Within HSE06, (NO₂)(ClF₂) (P2/m) is found to have a calculated smallest direct band-gap energy Eg,dir of 3.59 eV.

Within HSE06, SiIBr₃ (R3m) is found to have a calculated smallest direct band-gap energy Eg,dir of 3.74 eV.

Within HSE06, Re₃SnSbAs₅ (Fmm2) is found to have a calculated smallest direct band-gap energy Eg,dir of 1.68 eV and a calculated fundamental gap including spin–orbit effects of 1.42 eV.

Li2WO3(TeO3) (P3) was studied in HSE06, where its calculated smallest direct band-gap energy Eg,dir equals 3.98 eV.

Within vdW-DF3-opt2, CaSnS2 (P4/nmm) is found to have a calculated smallest direct band-gap energy Eg,dir of 0.46 eV.

BPN2 (P21) was studied in r2SCAN, where its calculated smallest direct band-gap energy Eg,dir equals 2.54 eV.

cerium thorium oxide (CeTh₂O₆) (Immm) was studied in HSE06, where its calculated smallest direct band-gap energy Eg,dir equals 3.51 eV.

thallium chromium tin sulfide (TlCrSnS₄) (P2/m) was studied in HSE06, where its calculated smallest direct band-gap energy Eg,dir equals 1.83 eV.

orthorhombic cesium lead chloride (Pnma) was studied in HSE06, where its calculated smallest direct band-gap energy Eg,dir equals 3.18 eV.

Within HSE06, lithium manganese copper arsenide (LiMn₂CuAs₂) (Ibam) is found to have a calculated smallest direct band-gap energy Eg,dir of 1.10 eV.

yttrium uranium oxide (Y₂UO₆) (Immm) was studied in HSE06, where its calculated smallest direct band-gap energy Eg,dir equals 3.21 eV.

In the lab, Ba2BiTaO6 (R-3) shows a band gap of 3.2 eV (film, 40 nm, optical absorption). Within HSE06, barium bismuth tantalum oxide (Ba₂BiTaO₆) (I4/m) is found to have a calculated smallest direct band-gap energy Eg,dir of 3.77 eV.